First-principles data

Calculations on GaBNSb(11-20) surface in P3m1, trigonal (8.6 Å thick film) with PBEsol yield a theoretical band gap of 0.00 eV.
Experiment gives bulk Ga2PAs (alloy, F-43m) a band gap of 2.0 eV (300 K). Calculations on CuPt-ordered Ga2PAs(11-20) surface in R3m, rhombohedral (5.9 Å thick film) with HSE06@PBE yield a theoretical band gap of 0.85 eV.
Calculations on a sheet of HfTiTe4 with AM05 yield a theoretical band gap of 0.00 eV.
In the lab, bulk AuIn (phase not stated) shows a band gap of 0 eV (a metal, no gap). With revPBE, we obtain for the (110) surface of AuIn in P4/mmm (13.4 Å film) a theoretical band gap of 0.00 eV.